Cu2MnGeSe4 (Pmn21): theory against experiment

Density: calculated: HSE06 hybrid DFT 5.19 g/cm³; r2SCAN meta-GGA 5.3 g/cm³ | measured: 5.27 g/cm³ (orthorhombic, experimental density)
Band gap: calculated: GAM 0.32 eV; DFT-LDA 0.00 eV; PBEsol+DMFT 0.71 eV; DFT (PBEsol) 0.00 eV; r2SCAN meta-GGA 0.58 eV; HSE06 hybrid DFT 1.32 eV | measured: 1.48 eV